Compound & Symmetry & experimental value & Theory & Remark & Result \\
\hline
polydymite (Ni$_3$S$_4$) & - & - & optB88-vdW & - & spin moment of Ni 0.00 μB \\
Ti3AlC2 & P63/mmc & highest zone-centre phonon 663.2 cm⁻¹ (Raman scattering) & PBE+D3 & without LO-TO splitting & highest zone-center phonon frequency 677 cm⁻¹ \\
AlB2-type CrB$_2$ & No. 191 & a = 2.969, c = 3.066 Å (θ, AlB2 type) & revTPSS & - & lattice constant a 2.947 Å; lattice constant c 3.015 Å \\
Nb$_2$CAs MAX phase & - & bulk modulus 224 GPa (MAX phase) & r2SCAN & - & bulk modulus 216 GPa \\
KSbSe$_2$ & No. 2 & - & HSE06 & - & calculated least direct gap 1.99 eV \\
scandium germanide (Sc$_5$Ge$_3$) & No. 193 & - & LAK & - & formation energy -0.80 eV per atom \\
wurtzite CdS & P63mc & zone-centre LO phonon 305 cm⁻¹ & r²SCAN+rVV10 & the highest of several in any direction & LO phonon at Γ 298 cm⁻¹ \\
mercury indium telluride (HgIn$_2$Te$_4$) & No. 121 & C11 43.1 GPa (defect stannite, single crystal, 77 K or room temperature, ultrasonic pulse superposition), C12 25.4 GPa (defect stannite, single crystal, 77 K, ultrasonic), C13 21.8 GPa (defect stannite, single crystal, ultrasonic pulse superposition) & HSEsol & - & isotropic shear modulus 15.8 GPa; isotropic Young's modulus 40.2 GPa; isotropic Poisson's ratio 0.270; elastic constant C11 43.7 GPa; elastic constant C12 27.4 GPa; elastic constant C13 20.4 GPa \\